We ran r²SCAN+D3(BJ) on ordered Hg0.5Zn0.5S0.75Se0.25 [Pm, #6] (remark: doubtful: it includes the strain energy of another functional's geometry) and found that its ΔHf is -0.57 eV atom⁻¹. When TiNbCo4 [Pmma, #51] is calculated with GGA-PBE (remark: doubtful: it includes the strain energy of another functional's geometry), the ΔHf is -0.21 eV atom⁻¹. When WTiSi2 [R-3m] is calculated with PET-OMat-S (machine-learned potential), the ΔHf is 0.00 eV atom⁻¹. When ordered PbGeSeTe0.5S0.5 [P4/mmm, #123] is calculated with PET-MAD-S 1.6 (machine-learned potential), the ΔHf is -0.27 eV atom⁻¹. When SnGeC8 [R3m] is calculated with SevenNet-0 (machine-learned potential), the ΔHf is 1.02 eV atom⁻¹. We ran SevenNet-0 (machine-learned potential) on BaTiO2 [R3m, #160] and found that its ΔHf is -2.29 eV atom⁻¹. When hafnium oxide [Pca21, #29] is calculated with r²SCAN, the ΔHf is -3.78 eV atom⁻¹. In the lab, HfO2 (P21/c) shows a formation enthalpy of -1145 kJ/mol (298 K, Barin thermochemical tables). We ran GGA-PBEsol on ordered W0.5Mo0.5Si2 [P2, #3] and found that its ΔHf is -0.47 eV atom⁻¹.